We ran PET-OMAD-S (machine-learned potential) on orthorhombic ordered PtGe$_{0.5}$Si$_{0.5}$ (Pmn2$_{1}$, orthorhombic) and found that its ΔE$_{f}$ is -0.62 eV/atom.
We ran revPBE+D3(BJ) on monoclinic ordered Cd$_{0.75}$Zn$_{0.25}$Te(010) surface (Cm, monoclinic) (11.3 Å slab) and found that its theoretical bandgap is 1.72 eV.
When monoclinic ordered K$_{0.5}$Li$_{0.5}$NbO$_{3}$ (C2, monoclinic) is calculated with SevenNet-l3i5 (machine-learned potential), the ΔE$_{f}$ is -2.42 eV/atom.
We ran GFN1-xTB (tight binding) on monoclinic ordered MoS$_{1.75}$Se$_{0.25}$ (Cm, monoclinic) (remark: doubtful: it relaxed to a cell whose proportions differ from the given one's by over 8%) and found that its compression modulus is 51 GPa.
We ran PET-MAD-S 1.6 (machine-learned potential) on a neutral Al vacancy (site 2 of 4) in TiTaAl4 (Amm2) (36-atom cell, from the pure elements) and found that its energy of formation is 1.58 eV.
When N-site O ($\mathrm{O_{N}}$) (site 2 of 7) in rhombohedral Sc$_{2}$In$_{3}$Al$_{2}$N$_{7}$ (R3m, rhombohedral) (14.3% O substitution) is calculated with PBEsol, the theoretical max. energy gap near E$_{F}$ is 0.483 eV and the theoretical electronic gap between occupied and empty levels is 0.000 eV.
We ran HSE06 on Se-site Cl ($\mathrm{Cl_{Se}}$) in monoclinic Li$_{3}$PSeS$_{3}$ (Cm, monoclinic) (1 in every 8 substituted) and found that its theoretical electronic gap between occupied and empty levels is 1.774 eV, its total spin moment per cell is 1 μB and its maximum site-projected spin moment is 0.285 μB.
When a nanosheet of monoclinic ScBiSb$_{2}$Te$_{6}$ (Cm, monoclinic) (3 layers thick) is calculated with rVV10 (remark: doubtful), the electron affinity (EA) is 5.59 eV.
When Ga2TeSe (P63mc) is calculated with PBE+D3(BJ), the a is 3.937 Å and the lattice parameter c is 16.41 Å.
When orthorhombic Ba$_{6}$Sr$_{6}$Pb$_{4}$S$_{3}$O (Fmm2, orthorhombic) is calculated with SevenNet-0 (machine-learned potential), the ΔE$_{f}$ is -1.13 eV/atom.
When Os3RuP8 (C2/m) is calculated with PBEsol, the orientationally averaged effective hole mass (harmonic average) is 0.409 m0, the modulus of rigidity (Hill average) is 160.0 GPa, the Young's modulus (Voigt–Reuss–Hill average) is 387.2 GPa, the highest Γ-point phonon frequency of the simulation cell is 531.3 1/cm, the ΔE$_{mix}$ vs. Pnnm RuP$_{2}$ and Pnnm OsP$_{2}$ is -0.963 meV/atom and the polycrystalline Poisson's ratio ν (Hill average) is 0.210.
When LaYTa2O8 (C2) is calculated with LDA, the average nearest-neighbor distance around Ta (CN = 4) is 1.892 Å.
When a nanosheet of monoclinic ordered SnS$_{0.75}$Se$_{1.25}$ (Pm, monoclinic) (2 layers thick) is calculated with PET-OMAD-S+D3(BJ) (machine-learned potential), the energy of cleavage is 0.58 J m-2.
When antiferrodistortive SrTiO$_{3}$(100) surface (11.1 Å slab) is calculated with r2SCAN, the ionization energy is 6.51 eV. Measurements on SrTiO3 (cubic perovskite, Pm-3m) find an ionisation energy of 7.5 eV ((001) face, photoelectron spectroscopy).
When a nanosheet of monoclinic MoSSe (Pm, monoclinic) (2 layers thick) is calculated with LDA (remark: doubtful), the electron affinity (EA) is 4.56 eV.
When the (110) surface of SrZn2Ag (P4/mmm) (9.7 Å film) is calculated with RPBE, the work function is 2.83 eV.
We ran PBE on Sn substituting for Co in NiCo2S4 (I41/amd) (1 in 8) and found that its D(E) averaged from about 0.4 eV below to about 0.4 eV above E$_{F}$ is 0.583 states/eV per atom.
We ran optB86b-vdW on the (110) surface of rock-salt ZrC (Fm-3m) (10.0 Å film) and found that its work function is 3.50 eV. Measurements on ZrC (Fm-3m) find a work function of 3.8 eV.
When Sn2Pt2SbS7 (P3m1) (far pair) is calculated with r²SCAN+D3(BJ) (remark: doubtful), the pair binding energy (negative = bound) is 0.984 eV.
We ran HSE06@PBE on rhombohedral ordered Ga$_{0.5}$Al$_{0.5}$P$_{0.5}$Sb$_{0.5}$(11$\bar{2}$0) surface (R3m, rhombohedral) (6.2 Å slab) and found that its electron affinity (EA) is 4.65 eV.
When the (11-20) surface of KCaCO3F (P-6m2) (10.3 Å film) is calculated with vdW-DF-cx, the ionization energy is 5.69 eV.
We ran PBEsol on orthorhombic WMoN(110) surface (Imma, orthorhombic) (4.5 Å slab) and found that its mean nearest-neighbour distance is 1.978 Å, its distance between the top and bottom atomic planes of the slab is 3.224 Å and its minimum interatomic distance is 1.926 Å.
When the (111) surface of Cu2O (Pn-3m) (4.9 Å film) is calculated with PBEsol, the theoretical bandgap is 0.81 eV. When bulk Cu2O (cuprite, Pn-3m) is measured, the band gap is 2.15 eV (time-resolved two-photon photoemission).
We ran PBE on the (110) surface of Co2AgCu (P4mm) (7.6 Å film) and found that its D(E) averaged from about 0.2 eV below to about 0.2 eV above E$_{F}$ is 0.709 states/eV per atom, its degree of spin polarisation around E$_{F}$ is -52.49 % and its maximum site-projected spin moment is 1.832 μB.